Computed values

NiAs-type MgSe by DFT (r2SCAN) => cell volume per atom 20.5 Å^3/atom
IrGa2 in Immm by hybrid DFT (HSE06) => cell volume per atom 14.3 Å^3/atom [expt.: IrGa2 (Cmcm): volume 15.32 Å³/atom (diffraction)]
LiZnPO4 in I-4, +1% uniaxial strain along [100] by DFT-PBEsol (remark: without LO-TO splitting) => ω_max(Γ) 1002 cm⁻¹
NaIrSSe in R3m by DFT (r2SCAN) => directionally averaged hole effective mass (harmonic mean) 1.014 m_0
BaFeZnF6 in P312 by hybrid DFT (HSE06) => E_f -3.05 eV atom⁻¹
GaBr2I in P63/mmc, -0.5% biaxial strain in the (11-20) plane by HISS => calculated electronic band gap 2.13 eV
PdGe in P213 by hybrid DFT (HSE06) => cell volume per atom 15.6 Å^3/atom [expt.: PdGe (Pnma): volume 15.75 Å³/atom (diffraction)]
SnO2 in I-4 by DFT-PBEsol => static dielectric constant κ 5.7 [expt.: SnO2 (cassiterite, P42/mnm): static permittivity 14 (natural mineral, dielectric-liquid separation method)]